When RuLaGe (P4/nmm) (compare: mixture) is calculated with RPBE, the GGA-RPBE atomic volume is 22.97 Å³ per atom and the RPBE formation energy is -0.667 eV per atom. When rock salt HfN (compare: structure) is calculated with RPBE, the GGA-RPBE atomic volume is 11.96 Å³ per atom and the RPBE formation energy is -1.464 eV per atom. When it is measured, the volume is 11.53 Å³/atom (diffraction) and the formation enthalpy is -88.2 kcal/mol, or -1.91 eV/atom (B1, 298 K). When Cu2GeTe3 (Imm2) (compare: mixture) is calculated with RPBE, the GGA-RPBE atomic volume is 28.75 Å³ per atom and the RPBE formation energy is -0.103 eV per atom. Experimentally, Cu2GeTe3 (phase not stated) has a formation enthalpy of -92 kJ/mol, or -0.159 eV/atom (298 K, EMF). When NbZrC2 (R-3m) (compare: elements) is calculated with RPBE, the GGA-RPBE atomic volume is 12.25 Å³ per atom and the RPBE formation energy is -0.684 eV per atom.